PBEsol run on TaPt4 [I4/m] finished: volume = 15.3 Å³/atom
MACE-MPA-0 (machine-learned potential) run on PdRhRu12 [P2/m] finished: volume = 14.1 Å³/atom
vdW-DF-cx run on ZnGaAlO4 [Imma] finished: volume = 10.2 Å³/atom
PBEsol run on ZrW2O8 [C2/m] (remark: doubtful) finished: volume = 17.0 Å³/atom; vs expt.: ZrW2O8 (P213): volume = 17.44 Å³/atom (diffraction)
r2SCAN run on ErCuPb [P63mc] finished: volume = 22.2 Å³/atom
r2SCAN run on Hf4TiC5 [I4/m] finished: volume = 12.1 Å³/atom
r2SCAN run on RuPt4Pd [P4/mmm] finished: volume = 14.9 Å³/atom
r2SCAN+rVV10 run on Hf2N2O [P21/m] finished: volume = 12.3 Å³/atom
PBEsol run on Al4Te3S [Pm-3m] finished: volume = 22.7 Å³/atom
PBEsol run on InGa5Sb3As3 [Pmm2] finished: volume = 26.4 Å³/atom
PBEsol run on AlAsS4 [I-4] finished: volume = 23.3 Å³/atom
PBEsol run on Sc2NiPtSe7 [Imma] finished: volume = 20.7 Å³/atom
PBEsol run on WMo3C4 [Pmn21] finished: volume = 10.2 Å³/atom
PBEsol run on Ti2Ta2Pt4Al3Cu5 [Fmm2] finished: volume = 14.3 Å³/atom
r2SCAN+D3(BJ)-ATM run on SnPtO4 [Cmmm] finished: volume = 11.4 Å³/atom
MACE-MPA-0 (machine-learned potential) run on Mg2CdZnO4 [Cmmm] finished: volume = 10.9 Å³/atom
Stillinger-Weber (force field) run on Zn8S6TeSe [Pm] finished: volume = 21.4 Å³/atom
r2SCAN+D3(BJ)-ATM run on Ba5SrO6 [C2/m] finished: volume = 20.4 Å³/atom
MACE-MPA-0+D3(BJ) (machine-learned potential) run on Cd2Zn6SeSTe6 [Cm] finished: volume = 28.2 Å³/atom
optB86b-vdW run on Sb4Te3SeBr4 [P3m1] finished: volume = 32.2 Å³/atom
r2SCAN run on Ti3Se4 [C2/m] finished: volume = 19.6 Å³/atom
PET-OMAD-S (machine-learned potential) run on Cd3Pb5Sn2Se4Te6 [C2] finished: volume = 29.1 Å³/atom
PBEsol run on Rb2CuAuIBr5 [Fmm2] finished: volume = 31.3 Å³/atom
r2SCAN run on elpasolite Cs2NaFeCl6 finished: volume = 27.8 Å³/atom; vs expt.: volume = 27.64 Å³/atom (300 K, diffraction)